Computed values

Ca2AgIn (Fm-3m) by DFT-r2SCAN → unit-cell parameter a 7.539 Å
Mg2MnCl6, neutral vacancy on the Cl sublattice (VCl) (next to 1 Mg and 2 Mn) in a sheet, supercell size: 27 atoms by DFT-r2SCAN → electron affinity 3.49 eV
Mn2CoAl (F-43m), Pt substituting for Al (PtAl), 1-in-8 replacement by mBEEF (remark: doubtful: it includes the strain energy of another functional's geometry) → substitution energy E_sub 0.45 eV
Ni2GeSi (P2_1/m) by DFT-r2SCAN → density of states within about 0.2 eV of the Fermi energy 0.261 states/eV per atom
PdAu4Ag3, slab cut parallel to the (100) plane, approximately 10 Å in thickness, {110}-oriented with respect to the parent tetragonal axes by DFT-HSE06 → E_vac − EF 4.71 eV
Ni3Sn (P6_3/mmc), Cd substituting for Ni (CdNi), 1-in-18 replacement by SevenNet-0 (machine-learned potential) → substitution energy E_sub 0.91 eV
K2NaZnF6 (Fm-3m) by DFT-PBEsol → mean atomic volume 14.3 Å³ per atom
TiPdAu (I4mm) by DFT-PBEsol → elastic stiffness constant C13 140.0 GPa, elastic stiffness constant C33 305.9 GPa, elastic stiffness constant C44 79.26 GPa, VRH Poisson's ratio 0.373
NpSeO5, freestanding sheet by PBEsol+U → electron affinity 4.65 eV
TiSnS4 (C2/m) by rev-vdW-DF2 → density of states within about 0.4 eV of the Fermi energy 0.253 states/eV per atom
Ba2Mg4Sn3Sb (P-4m2), neutral Sb-on-Mg antisite (site 1 of 3), 40-atom cell, from the pure elements by r2SCAN+SOC (remark: doubtful: it includes the strain energy of another functional's geometry) → E_f 1.13 eV
β-Mn-type Mo3Al2C, Zn substituting for Al (ZnAl), 1-in-16 replacement by DFT-PBEsol (remark: doubtful: the cells may differ in a second way, such as a distortion that only some of them made, so their differences needn't come from the stated change) → density of states within about 0.4 eV of the Fermi energy 0.635 states/eV per atom
Mg3BeCd2Se6 (P1) by DFT-r2SCAN → E_f -1.12 eV per atom
CuInTe2 (I-42d), Sb substituting for Cu, 1 in 8 by DFT-r2SCAN (remark: doubtful: the moment doesn't fit the electron count, so bands are partly filled on this k-mesh) → net spin magnetization integrated over the cell 0.502 Bohr magnetons, largest local magnetic moment (spin contribution) 0.089 Bohr magnetons
La3NiIn3Ge2 (P-62m), (10-10) surface, 12.9 Å film by DFT-r2SCAN → calculated energy gap 0.00 eV
(010) SnPtO4 surface (Cmmm), t_film = 9.9 Å by DFT-r2SCAN → mean nearest-neighbour distance 2.010 Å, slab thickness between the outermost nuclei 9.104 Å, minimum interatomic distance 1.984 Å
RuPd2NiGe2 (P4_2/nmc) by PET-OMat-S (machine-learned potential) → K0 157 GPa
MgFeC2O6 (R-3) by AM05 → density of states within about 0.4 eV of the Fermi energy 0.398 states/eV per atom, spin polarization P close to the Fermi level -100 %, largest local magnetic moment (spin contribution) 3.584 Bohr magnetons
Co9B2CSn3 (P-3m1) by DFT-r2SCAN (remark: doubtful: a missing or small moment may come from starting with too little spin, or none) → E_f 0.06 eV per atom
CuTa2O6 (Imm2), Co substituting for Cu, 1 in 4 by N12 (remark: doubtful: the moment doesn't fit the electron count, so bands are partly filled on this k-mesh) → net spin magnetization integrated over the cell 4.111 Bohr magnetons, largest local magnetic moment (spin contribution) 2.560 Bohr magnetons
Sc2InN3 (Pmmm), Cd substituting for In, 1 in 4 by PET-MAD-S 1.6 (machine-learned potential) → substitution energy E_sub 1.36 eV
Na2Ga2GeS6 (Fdd2), neutral Ga vacancy, 44-atom cell, from the pure elements by DFT-r2SCAN → E_f 4.29 eV
(110) Ag2CuIn4 surface (C2/m), t_film = 12.2 Å by DFT-PBEsol → E_vac − EF 4.10 eV
(110) Mg3Sc4Hf surface (P4/mmm), t_film = 6.8 Å by DFT-PBEsol → surface formation energy 1.23 J/m2
La5ZnPb3 (P6_3/mcm) by SevenNet-0 (machine-learned potential) → E_f -0.57 eV per atom
InCuGa2O4 (C2/m), neutral Ga antisite on the Cu site (GaCu), supercell size: 32 atoms by DFT-r2SCAN → mean radial displacement of the defect's first coordination shell (positive outward) 0.178 Å, greatest distance moved by any host atom 0.254 Å
(100) K2PtAs2 surface (Cmcm), t_film = 6.3 Å by DFT-HSE06 → VBM depth below vacuum 1.93 eV
Ag2CdSiSeTe3 (Cm), neutral Te antisite on the Se site (TeSe), 32-atom cell, chemical potentials of the pure elements by DFT-PBEsol → E_f 0.41 eV
NbW2Rh3Al6 (Cmmm) by DFT-HSE06 → E_f -0.66 eV per atom
HfTi3Se8 (P1) by sX-LDA → calculated energy gap 0.65 eV
Ga2Te5 (I4/m), Ir substituting for Ga (IrGa), 1-in-8 replacement by optB86b-vdW → calculated largest Eg near the Fermi energy 0.589 eV, calculated highest occupied to lowest unoccupied eigenvalue gap 0.589 eV; vs measured: Ga2Te5 (I4/m): smallest direct gap 1.36 eV (film, optical absorption corrected for scattering)
Ti2Fe2IrRhAl2 (P-4m2), neutral Ir antisite on the Al site (IrAl), 32-atom cell, chemical potentials of the pure elements by SevenNet-l3i5 (machine-learned potential) → E_f 1.56 eV